Simulation summary

According to DFT (r2SCAN), trigonal IrTl2F6 (No. 164) has an Ir-site V_zz of 43.6 ×10²¹ V/m², an asymmetry parameter η of the Ir EFG tensor of 0.00, an Ir quadrupolar coupling constant C_Q (absolute value) of 860 MHz and a highest Ir NQR frequency of 430 MHz.
At the r2SCAN+U level, hexagonal In2Eu (No. 194) shows a T_CW of -1.8 K.
According to DFT (r2SCAN), the 197Au Mössbauer resonance in tetragonal GaAuMg2La (No. 107) has a ΔE_Q(Au) of -1.08 mm/s, an Au-site V_zz of -10.1 ×10²¹ V/m² and an asymmetry parameter η of the Au EFG tensor of 0.00.
According to DFT (r2SCAN), monoclinic PtIrB (No. 11) has a B-site V_zz of -0.39 ×10²¹ V/m², a B quadrupolar coupling constant C_Q (absolute value) of 0.381 MHz and a highest B NQR frequency of 0.191 MHz.
At the r2SCAN+rVV10 with HSE06 band edges level, the Fd-3m silicon(100)/I4mm PZT 50/50 (100) [perovskite (110)] interface shows a valence band discontinuity ΔE_v (positive if higher in Si) of 2.25 eV and a conduction band discontinuity ΔE_c (positive if higher in Si) of 0.25 eV.
At the r2SCAN+rVV10 level, the 197Au Mössbauer resonance in monoclinic AuCeI5 (No. 15) shows a ΔE_Q(Au) of 3.28 mm/s, an Au-site V_zz of 29.9 ×10²¹ V/m² and an asymmetry parameter η of the Au EFG tensor of 0.44.
At the DFT (r2SCAN) level, monoclinic Pd2La6C (No. 14) shows a Pd-site V_zz of 10.3 ×10²¹ V/m², an asymmetry parameter η of the Pd EFG tensor of 0.20, a Pd quadrupolar coupling constant C_Q (absolute value) of 165 MHz, a highest Pd NQR frequency of 49.0 MHz, a C-site V_zz of 0.24 ×10²¹ V/m² and an asymmetry parameter η of the C EFG tensor of 0.69.
According to r2SCAN with HSE06 band edges, Hf_Y in monoclinic YSrF5 (No. 15) (defect formation energy minimized over growth conditions) has a formation energy in the 0 charge state with the Fermi level at the valence band maximum of 0.91 eV.
At the r2SCAN + spin-orbit coupling level, cubic RuFeMnSi (No. 216) shows a magnetic anisotropy energy density of 0.89 MJ/m³ and a MAE of 0.13 meV per magnetic atom.
As measured, K2CeP2O8 (P21/c) has a band gap of 2.46 eV (optical absorption). According to G0W0 from r2SCAN, plus r2SCAN's shift by spin-orbit coupling, tetragonal K2CeP2O8 (No. 141) (single point on the r2SCAN geometry) has a theoretical band gap of 3.61 eV.
According to hybrid DFT (HSE06), Mo4O11 (Cc) has a theoretical band gap of 0.46 eV.
At the DFT (r2SCAN) level, monoclinic IrPt3Ba2O12 (No. 12) shows an Ir quadrupolar coupling constant C_Q (absolute value) of 669 MHz and a highest Ir NQR frequency of 341 MHz.
According to hybrid DFT (HSE06), triclinic RhCoF6 (No. 2) has a theoretical band gap of 1.10 eV.
According to DFT (r2SCAN), alpha-SrCN2 (temperature: 300 K) has a 4ph percentage of the scattering rate of heat-carrying modes of 9 and a percent of lattice heat conduction due to interband phonon tunneling of 3.
According to DFT (r2SCAN), the 197Au Mössbauer resonance in orthorhombic Al3Au2Ti3 (No. 47) has a ΔE_Q(Au) of 2.04 mm/s, an Au-site V_zz of 18.6 ×10²¹ V/m² and an asymmetry parameter η of the Au EFG tensor of 0.43.
According to r2SCAN+rVV10, Tl(0001) on Si3N4(10−10) (α-silicon nitride structure) (remark: this method failed its lab check) has a work of separation of 0.95 J/m², a work of adhesion W_ad (at most 2γ_metal) of 0.94 J/m² and a wetting angle θ of 0 deg.
According to DFT (r2SCAN), orthorhombic Ga2CuLa3 (No. 62) has a Cu-site V_zz of 8.12 ×10²¹ V/m², an asymmetry parameter η of the Cu EFG tensor of 0.16, a Cu quadrupolar coupling constant C_Q (absolute value) of 43.2 MHz and a highest Cu NQR frequency of 21.7 MHz.
According to r2SCAN+rVV10, CaLaP (I4/mmm) has an asymmetry parameter η of the La EFG tensor of 0.00 and an asymmetry parameter η of the P EFG tensor of 0.00.
According to r2SCAN + spin-orbit coupling, ZrRhPt6 (P4/mmm) has a Rh orbital moment for magnetization along the c axis of 0.054 μ_B, an orbital contribution to the Zr magnetic moment with spins oriented along the a axis of -0.006 μ_B and an orbital contribution to the Rh magnetic moment with spins oriented along the a axis of 0.104 μ_B.
According to r2SCAN+rVV10, AgOCN (P21/m) has a one-dimensional rms displacement of Ag atoms at 298 K of 0.199 Å, a one-dimensional rms displacement of C atoms at 298 K of 0.168 Å, a one-dimensional rms displacement of O atoms at 298 K of 0.202 Å and a one-dimensional rms displacement of N atoms at 298 K of 0.182 Å.
At the r2SCAN+rVV10 with HSE06 band edges level, the P-4m2 InGaSb2(100) [zincblende (110)]/Fd-3m magnesium scandium sulfide (110) interface shows a valence band discontinuity ΔE_v (positive if higher in InGaSb2) of 2.57 eV and a conduction band discontinuity ΔE_c (positive if higher in InGaSb2) of 0.05 eV.
According to r2SCAN+U+rVV10 shifted to the HSE06 gap, tetragonal W2K4OCl10 (No. 139) has a direct optical absorption coefficient α at λ = 589 nm of 44 per μm.
According to DFT (r2SCAN), Ba3YHf2O9 (P-3m1) has a spin-wave stiffness of 618 meV Å² and an exchange stiffness of 1.1 pJ/m.
According to r2SCAN+U+rVV10, Co(CO3)(O2) (P1) has a magnetic moment on the cobalt atom of 2.54 μ_B.